Calculated properties

crystal	symmetry	case	expt.	functional	remark	result
HfNb2CN2	P3m1, no. 156	-	-	DFT (PBE)	doubtful: it includes the strain energy of another functional's geometry	energy of formation -1.12 eV per atom
HfSiC2	P3m1	-	-	rev-vdW-DF2	-	computed smallest direct gap 0.786 eV
BaPbHf2O6	P4/mmm, no. 123	(001) in-plane biaxial strain of -4.5%, no out-of-plane cell relaxation	-	TPSS	-	computed band gap 3.65 eV
Co5Ge2Si3	P4/mmm	-	-	TPSS	-	density of states within about 0.2 eV of the Fermi level 0.477 states/eV per atom; spin polarisation near the Fermi level -24.44 %; largest spin moment on one atom 0.760 μB
Sc2Ru3Fe3C2	P-4m2, no. 115	-	-	revPBE	-	energy of formation -0.21 eV per atom
WMoS4	-	sheet, +1.5% biaxial strain in its plane	-	DFT (PBE)	-	ionization potential 5.72 eV
MgZnW2O8	P2, no. 3	(001) in-plane biaxial strain of +2%, no out-of-plane cell relaxation	-	DFT (PBE)	-	mean distance to the nearest neighbour 1.898 Å; shortest distance from Mg to its first shell of neighbours 2.102 Å; longest distance from Mg to its first shell of neighbours 2.260 Å
Ge3Hf3N8	R-3m	-	-	PET-OMAD-S+D3(BJ) (machine-learned potential)	-	volume 11.4 Å³ per atom
CrPCl	-	sheet	-	DFT (PBE)	-	net moment 0.67 μB per atom
Ga5SbSe9	-	sheet	-	DFT (PBEsol)	doubtful	mean electron mass 0.32 electron masses
rutile-type nickel difluoride	-	-1.6% (001) biaxial strain	unstrained NiF2 (P42/mnm): volume 11.11 Å³/atom (diffraction)	r2SCAN meta-GGA	-	volume 10.8 Å³ per atom
CdI2-type MgI2	P-3m1	+1.6% biaxial strain in the (0001) plane, other dimensions held	-	rVV10	-	lowest optical phonon at the zone centre (negative if imaginary) 60.59 cm⁻¹